{"compound": "Mg8WO4(SO4)7", "space_group": "Cmm2", "method": "r2SCAN0", "density [g/cm^3]": 3.46, "formation energy ΔE_cp relative to the most competing phases [meV atom⁻¹]": 19}
{"compound": "Zr2Be4H3", "space_group": "P6/mmm, no. 191", "method": "r²SCAN", "enthalpy of formation [eV/atom]": -0.3}
{"compound": "NdGaO3", "space_group": "Pnma", "system": "start: r²SCAN", "method": "G0W0@r2SCAN", "remark": "4f levels left out", "lowest direct r2SCAN+G0W0 bandgap [eV]": 6.15, "r2SCAN-based G0W0 direct–fundamental gap difference [eV]": 0.11, "measured": "smallest direct gap 6.29 eV (generalized ellipsometry)"}
{"compound": "Li3Ga7Ge6N16", "space_group": "P63", "method": "HSE06", "computed lowest direct bandgap [eV]": 3.57, "computed band gap including spin-orbit coupling [eV]": 3.57}
{"compound": "BaSrTeSe", "space_group": "R3m, no. 160", "method": "r2SCAN+rVV10", "net spin moment [Bohr magnetons per atom]": 0.0}
{"compound": "La2UO6", "space_group": "P2_12_12_1, no. 19", "method": "a search for hops corrected in HSE06 (with a learned potential, which alone relaxed some or all structures)", "remark": "here with no correction for the supercell's size", "HSE06 migration energy for three-dimensional vacancy-mediated O diffusion [eV]": 1.08}
{"compound": "olivine-type Mg2SnSe4", "system": "silver at an interstitial site (Ag_i)", "method": "r2SCAN+rVV10", "remark": "in a cell of 28 atoms", "volume occupied by a single inserted Ag atom [Å3]": 22.2}
{"compound": "MgSc2HfTe6", "space_group": "Fdd2, no. 43", "method": "r2SCAN+rVV10", "density [g/cm^3]": 5.94, "formation energy ΔE_cp relative to the most competing phases [meV atom⁻¹]": 57, "cohesive energy [eV/atom]": 4.36}